- VTe<sub>2</sub> in P-3m1: HSE12 total magnetic moment per atom 0.5 μB per atom
- FeBe<sub>3</sub> in P4/mmm, -0.8% uniaxial strain parallel to [110]: r2SCAN+SOC (remark: not the ground state) total magnetic moment per atom 0.0 μB per atom
- NbPd<sub>2</sub>Cu in P4/mmm: MGGAC (remark: doubtful: a missing or small moment may come from starting with too little spin, or none) total magnetic moment per atom 0.0 μB per atom
- VAu in P4/nmm: r2SCAN+SOC total magnetic moment per atom 0.4 μB per atom
- Fe<sub>3</sub>O<sub>4</sub> in Fd-3m, under 5 GPa pressure: SOGGA11 total magnetic moment per atom 0.9 μB per atom [experiment: Fe3O4 (inverse spinel, Fd-3m) at ambient pressure: saturation moment per atom = 0.586 μB (low temperature)]
- ScMnPb in P6<sub>3</sub>/mmc: rev-vdW-DF2 total magnetic moment per atom 0.9 μB per atom
- KNdSe2 in R-3m: r2SCAN+SOC total magnetic moment per atom 0.7 μB per atom
- β-ErH2 in Fm-3m: PBEsol+SOC total magnetic moment per atom 0.8 μB per atom
- Li<sub>3</sub>Ru in P6<sub>3</sub>/mmc, same cell size and shape as Mg<sub>3</sub>Ru: SOGGA total magnetic moment per atom 0.3 μB per atom
- Ti4NbCo5 in P4/mmm, at 1.5 GPa: GGA-PBEsol total magnetic moment per atom 0.2 μB per atom
- Mn<sub>2</sub>GaB<sub>6</sub> in R-3m, same cell size and shape as Al<sub>2</sub>GaB<sub>6</sub>: r2SCAN+rVV10 total magnetic moment per atom 0.8 μB per atom
- Ba<sub>2</sub>VO<sub>4</sub> in I4/mmm, +3% biaxial (100) strain at constant perpendicular cell length: optB86b-vdW+U total magnetic moment per atom 0.1 μB per atom
- Ru<sub>2</sub>W<sub>3</sub>CN<sub>4</sub> in P3m1: AM05 total magnetic moment per atom 0.0 μB per atom
- TiAl3-type VPd<sub>3</sub>, +2% biaxial (001) strain at constant perpendicular cell length: HISS total magnetic moment per atom 0.7 μB per atom
- CrC in Fm-3m, -1.6% biaxial strain in the (110) plane: SOGGA total magnetic moment per atom 0.1 μB per atom
- RuNiPt<sub>2</sub> in Fm-3m: LDA (VWN) total magnetic moment per atom 0.4 μB per atom
- LaCoAs in I4<sub>1</sub>md: GGA-PBEsol total magnetic moment per atom 0.1 μB per atom
- MnCo2Sn in Fm-3m, +2.25% shear strain between [110] and [001]: DFT-LDA total magnetic moment per atom 1.3 μB per atom [experiment: unstrained MnCo2Sn (Fm-3m): saturation moment per atom = 1.24 μB (low temperature compared to Tc, SQUID magnetometry)]
- IrCrO<sub>4</sub> in Cmmm: HSE (remark: doubtful) total magnetic moment per atom 0.2 μB per atom
- Mg<sub>3</sub>Mn<sub>2</sub>HgSe<sub>6</sub> in P3m1: r²SCAN (remark: not the ground state) total magnetic moment per atom 0.8 μB per atom
- NiCoS2 in P-4m2, +0.5% uniaxial strain along [100]: mBEEF total magnetic moment per atom 0.1 μB per atom
- Mn<sub>8</sub>FeCoGa<sub>2</sub> in P-1: r²SCAN total magnetic moment per atom 2.1 μB per atom
- Cu<sub>3</sub>UO<sub>4</sub> in I4/mmm: r2SCAN+SOC total magnetic moment per atom 0.1 μB per atom
- CoPdAu<sub>2</sub>In in P3m1: WC (remark: not the ground state) total magnetic moment per atom 0.4 μB per atom
- Ba<sub>2</sub>HfFeO<sub>6</sub> in Fm-3m: DFT-LDA total magnetic moment per atom 0.4 μB per atom
- ZrV<sub>2</sub>S<sub>4</sub>Se<sub>2</sub> in P-3m1, (0001)-plane biaxial strain: -0.75%: rVV10+SOC total magnetic moment per atom 0.2 μB per atom
- Pd4NiAu in P4/mmm: GGA-PBEsol (remark: doubtful) total magnetic moment per atom 0.3 μB per atom
- D019 Fe3Sn in P63/mmc, +1% uniaxial strain along [1-100]: HSE12 total magnetic moment per atom 2.2 μB per atom [experiment: Fe3Sn (P63/mmc): net moment = 1.7 μB/atom (at 2 K, by SQUID magnetometry, on a single crystal)]
- InGaAlVAs<sub>4</sub> in Pm: optB86b-vdW total magnetic moment per atom 0.2 μB per atom
- MgTi2Pd3 in P4/mmm, on the lattice of MgSc2Pd3: DFT-LDA total magnetic moment per atom 0.0 μB per atom
- MnSnS<sub>4</sub> in P2/m, applied [010]–[001] shear of +1.5%: HSE total magnetic moment per atom 0.5 μB per atom
- RuAg3 in P-6m2, on the lattice of RuRh3: HSE (remark: doubtful) total magnetic moment per atom 0.3 μB per atom